Task: estimate the rev-vdW-DF2 result for rock-salt SnS (space group Fm-3m).
Answer: volume 25.7 Å³/atom
In the lab, it shows a volume of 24.39 Å³/atom (diffraction).

Task: estimate the PBE+D3 result for zinc-blende ZnSe (space group F-43m, no. 216).
Answer: volume 22.7 Å³/atom
Experimentally, ZnSe (F-43m) has a volume of 22.55 Å³/atom (diffraction).

Q: What does rev-vdW-DF2 give for rutile SnO2 (space group P42/mnm) (started as Pnnm)?
A: The volume is 12.7 Å³/atom.
As measured, it has a volume of 11.92 Å³/atom (diffraction).

Q: What does SevenNet-0 (machine-learned potential) give for rock-salt nickel hydride?
A: The volume is 6.4 Å³/atom.

Task: estimate the optB86b-vdW result for face-centered cubic iridium ((001) in-plane biaxial strain of +1.5%).
Answer: volume 14.6 Å³/atom
Experimentally, unstrained Ir (Fm-3m) has a volume of 14.15 Å³/atom (diffraction).

Q: What does DFT-PBEsol give for AlCu2Ru (space group Fm-3m, no. 225)?
A: The volume is 12.6 Å³/atom.

Q: What does DFT-PBEsol give for AuGeLa (space group P63mc, no. 186) (+0.8% [0001] uniaxial strain)?
A: The volume is 23.1 Å³/atom.
In experiments on unstrained AuGeLa (P63mc), the volume is 23.45 Å³/atom (diffraction).

Task: estimate the RPBE result for cadmium diarsenide (space group I4122, no. 98) ((001) in-plane biaxial strain of -0.8%).
Answer: volume 27.2 Å³/atom

Q: What does DFT-PBEsol give for half-Heusler PdSbSc?
A: The volume is 20.8 Å³/atom.

Q: What does rev-vdW-DF2 give for antiperovskite Sc3InB (space group Pm-3m)?
A: The volume is 20.2 Å³/atom.
When it is measured, the volume is 18.96 Å³/atom (diffraction).

Task: estimate the DFT-PBEsol result for SnSi5 (space group I-4m2).
Answer: volume 17.3 Å³/atom

Task: estimate the GFN1-xTB (tight binding) result for Al2InP3 (space group I-4m2, no. 119).
Answer: volume 23.1 Å³/atom

Q: What does SCAN give for AsKZn (space group P-6m2, no. 187)?
A: The volume is 26.0 Å³/atom.
In experiments on AsKZn (P63/mmc), the volume is 26.43 Å³/atom (diffraction).

Q: What does DFT (LDA) give for dicalcium nitride (space group R-3m, no. 166) (under 2 GPa)?
A: The volume is 21.1 Å³/atom.
When Ca2N (R-3m) at ambient pressure is measured, the volume is 24.02 Å³/atom (298 K, diffraction).

Q: What does optB86b-vdW give for 3C-silver?
A: The volume is 17.1 Å³/atom.
Experiment gives Ag (Fm-3m) a volume of 17.05 Å³/atom (293 K, diffraction).

Q: What does DFT-PBEsol give for purple plague (AuAl2)?
A: The volume is 18.0 Å³/atom.
Measurements on it find a volume of 18.00 Å³/atom (diffraction).

Task: estimate the DFT-PBEsol result for ordered Cd0.5Hg0.5S (space group P3m1, no. 156) (under 2 GPa).
Answer: volume 24.4 Å³/atom

Task: estimate the PET-OMat-S (machine-learned potential) result for Mo3N4Ti (space group Pm-3m, no. 221).
Answer: volume 10.0 Å³/atom

Task: estimate the DFT-PBEsol result for rosiaite (lead metaantimonate) (under 6 GPa).
Answer: volume 13.9 Å³/atom
In the lab, PbSb2O6 (P-31m) at ambient pressure shows a volume of 14.54 Å³/atom (diffraction).

Q: What does DFT-PBEsol give for rock-salt lithium fluoride (under 20 GPa)?
A: The volume is 6.7 Å³/atom.
When LiF (Fm-3m) at ambient pressure is measured, the volume is 8.17 Å³/atom (diffraction).

Task: estimate the DFT (LDA) result for HgY (space group Pm-3m, no. 221).
Answer: volume 23.9 Å³/atom
Experiment gives it a volume of 24.96 Å³/atom (diffraction).

Task: estimate the PET-MAD-S 1.6 (machine-learned potential) result for hexagonal close-packed rhenium.
Answer: volume 14.7 Å³/atom
In experiments on it, the volume is 14.71 Å³/atom (diffraction).

Task: estimate the PET-MAD-S 1.6 (machine-learned potential) result for MoRu2 (space group I4/mmm, no. 139).
Answer: volume 14.3 Å³/atom

Q: What does DFT-PBE give for NaCl-type strontium oxide?
A: The volume is 17.5 Å³/atom.
As measured, it has a volume of 17.19 Å³/atom (298 K, diffraction).